Computed values

V2Zr3N5 (No. 71) / r²SCAN / cell volume per atom: 11.2 Å^3/atom
Al3YN4 (No. 156) / PBEsol / cell volume per atom: 12.1 Å^3/atom
pyrite-type platinum diantimonide (No. 205) / r²SCAN / cell volume per atom: 22.9 Å^3/atom; vs measured: volume = 22.28 Å³/atom (diffraction)
NbTiSr2O6 (No. 123), -0.8% biaxial strain in the (100) plane / CHGNet 0.3.0 (machine-learned potential) / cell volume per atom: 12.9 Å^3/atom
AlGaIn4N6 (No. 8), -3.6% uniaxial strain along [100] / GFN1-xTB (tight binding) / cell volume per atom: 15.3 Å^3/atom
B2 rhodium aluminide (No. 221) / TPSS / cell volume per atom: 13.3 Å^3/atom
scandium orthoaluminate (ScAlO3) (No. 167) / PET-OMat-S (machine-learned potential) / cell volume per atom: 9.7 Å^3/atom; vs measured: ScAlO3 (Pnma): volume = 9.30 Å³/atom (diffraction)
ordered YSc0.5Al0.5N2 (No. 160) / r²SCAN / cell volume per atom: 12.2 Å^3/atom